Simulation summary

Calculations on Ca2BiNbO6 in P4/mmm with DFT-PBE yield a density of 5.233 g/cm³, a mean distance to the nearest neighbour of 2.229 Å, a lattice constant a of 4.244 Å, a lattice constant c of 8.421 Å and a mean distance from the Ca site to its 12 nearest neighbours of 2.995 Å.
With DFT-PBE, we obtain for orthorhombic Al<sub>3</sub>PAsSb in Imm2 a density of 3.467 g/cm³, a mean distance to the nearest neighbour of 2.489 Å, a lattice constant a of 4.117 Å, a lattice constant b of 4.119 Å, a lattice constant c of 17.43 Å and a mean distance from the Al site to its 4 nearest neighbours of 2.523 Å.
Calculations on tetragonal K<sub>4</sub>NaCl<sub>5</sub> in I4/mmm (at 4 GPa) with DFT-PBE yield a density of 2.266 g/cm³, a mean distance to the nearest neighbour of 2.892 Å and a shortest distance from Na to another atom of 2.765 Å.
Calculations on V4Fe4CO in Pmmm with DFT-PBEsol (remark: doubtful) yield a density of 6.899 g/cm³, a mean distance to the nearest neighbour of 2.042 Å, a lattice constant a of 3.710 Å, a lattice constant b of 3.816 Å, a lattice constant c of 7.739 Å and a mean distance from the V site to its 2 nearest neighbours of 1.908 Å.
Calculations on ZnSnO2 in P4mm with PBE+D3(BJ) yield a density of 5.332 g/cm³, a mean distance to the nearest neighbour of 2.072 Å, a lattice constant a of 3.884 Å, a lattice constant c of 4.461 Å and a mean distance from the Zn site to its 4 nearest neighbours of 2.018 Å.
Calculations on trigonal LiCrTe<sub>2</sub> in P-3m1 with DFT-PBEsol yield a density of 5.875 g/cm³, a mean distance to the nearest neighbour of 2.771 Å, a lattice constant a of 4.002 Å, a lattice constant c of 6.401 Å and a mean distance from the Li site to its 8 nearest neighbours of 2.974 Å. Experimentally, LiCrTe2 (P-3m1) has a = 3.949, c = 6.676 Å (powder, 300 K, synchrotron X-ray diffraction).
With DFT-PBEsol, we obtain for trigonal HfNbP<sub>2</sub> in P-3m1 (P-3m1 order with 25% unlike pairs) a density of 8.290 g/cm³, a mean distance to the nearest neighbour of 2.517 Å, a lattice constant a of 3.587 Å and a lattice constant c of 23.97 Å.
With DFT-PBEsol, we obtain for hexagonal PbSe in P6<sub>3</sub>/mmc a density of 6.806 g/cm³, a mean distance to the nearest neighbour of 2.957 Å, a lattice constant a of 5.121 Å, a lattice constant c of 6.147 Å and a mean distance from the Pb site to its 4 nearest neighbours of 2.986 Å. When PbSe (clausthalite, Fm-3m) is measured, the density is 8.269 g/cm³ (X-ray).
Calculations on α-GeSe with rev-vdW-DF2 yield a density of 5.332 g/cm³, a mean distance to the nearest neighbour of 2.569 Å and a lattice constant a of 11.05 Å. Experiment gives GeSe (Pnma) a density of 5.52 g/cm³ (orthorhombic) and a = 10.818, b = 3.833, c = 4.388 Å (powder XRD, on the paper's own axes).
With PBE+D3(BJ), we obtain for rhombohedral Sc<sub>2</sub>Bi<sub>2</sub>Te<sub>3</sub> in R-3m a density of 7.062 g/cm³, a mean distance to the nearest neighbour of 2.922 Å, a lattice constant a of 4.109 Å, a lattice constant c of 42.97 Å and a mean distance from the Sc site to its 6 nearest neighbours of 2.919 Å.
Calculations on CeTi2Ga2Sb in P4mm with DFT-PBE yield a density of 6.362 g/cm³, a mean distance to the nearest neighbour of 2.794 Å, a lattice constant a of 4.090 Å, a lattice constant c of 7.757 Å and a mean distance from the Ga site to its first shell of neighbours of 2.812 Å.
With DFT-PBEsol, we obtain for SrCa2Zr2Nb2O12 in R-3m a density of 4.649 g/cm³, a mean distance to the nearest neighbour of 2.106 Å, a lattice constant a of 5.730 Å, a lattice constant c of 27.44 Å and a mean distance from the Ca site to its 12 nearest neighbours of 2.851 Å.
Calculations on cubic Ba<sub>4</sub>Zr<sub>3</sub>SnO<sub>12</sub> in Im-3m with DFT (LDA) yield a density of 6.611 g/cm³, a mean distance to the nearest neighbour of 2.241 Å, a lattice constant a of 8.289 Å and a mean distance from the Sn site to its 6 nearest neighbours of 2.065 Å.
With PBE+D3(BJ), we obtain for hexagonal Al<sub>2</sub>SeS in P-6m2 a density of 3.000 g/cm³, a mean distance to the nearest neighbour of 2.381 Å, a lattice constant a of 3.634 Å, a lattice constant c of 15.97 Å and a mean distance from the Al site to its 4 nearest neighbours of 2.428 Å.
With DFT-PBEsol, we obtain for BaSrZrSnO6 in P42/mmc a density of 6.277 g/cm³, a mean distance to the nearest neighbour of 2.227 Å, a lattice constant a of 5.820 Å and a lattice constant c of 8.292 Å.
With DFT-PBE, we obtain for cubic SiSn in Pm-3m a density of 5.657 g/cm³, a mean distance to the nearest neighbour of 3.036 Å, a lattice constant a of 3.506 Å and a shortest distance from Sn to another atom of 3.036 Å.